When Cr₂Nb₂WN₅ (space group Imm2) is calculated with TASK, the net spin moment is 0.55 μB/atom.
We ran LDA on K2TaRuO6 (space group Fm-3m) (remark: not the ground state) and found that its net spin moment is 0.00 μB/atom.
When MoVS₂Se₂ (space group R3m) (biaxially strained by -1.6% in the (0001) plane) is calculated with HSE06+D3(BJ), the net spin moment is 0.17 μB/atom.
We ran HSE06 on MnMgRb₂F₆ (space group P4/mmm) (+1.5% biaxial strain in (001), no Poisson relaxation) (remark: not the ground state) and found that its net spin moment is 0.50 μB/atom.
We ran HISS on Co3Ag3Cu (space group Cm) and found that its net spin moment is 0.91 μB/atom.
We ran LDA on Sn₃Np (space group Pm-3m) (biaxially strained by +4.5% in the (001) plane) and found that its net spin moment is 0.00 μB/atom.
When NiCO₅ (space group P1) (ferromagnetic alignment) is calculated with LDA, the net spin moment is 0.29 μB/atom.
When VMo₂Se₆ (space group C2/m) is calculated with r²SCAN+rVV10, the net spin moment is 0.09 μB/atom.
When Al₆PtCoRh₄ (space group P4/mmm) is calculated with LDA, the net spin moment is 0.00 μB/atom.
When AlMn₂Ti (space group P4/mmm) is calculated with PBEsol+SOC, the net spin moment is 0.73 μB/atom.
We ran LDA on Pb₂Al₃MnY₃ (space group P-62m) and found that its net spin moment is 0.17 μB/atom.
When Fe2AlB2 (space group Cmmm) (+3.6% uniaxial strain along [100], other dimensions held) is calculated with PBEsol, the net spin moment is 0.48 μB/atom. Measurements on unstrained Fe2AlB2 (orthorhombic Fe2AlB2 type, Cmmm) find a saturation moment per atom of 0.5 μB (powder, SQUID magnetometry).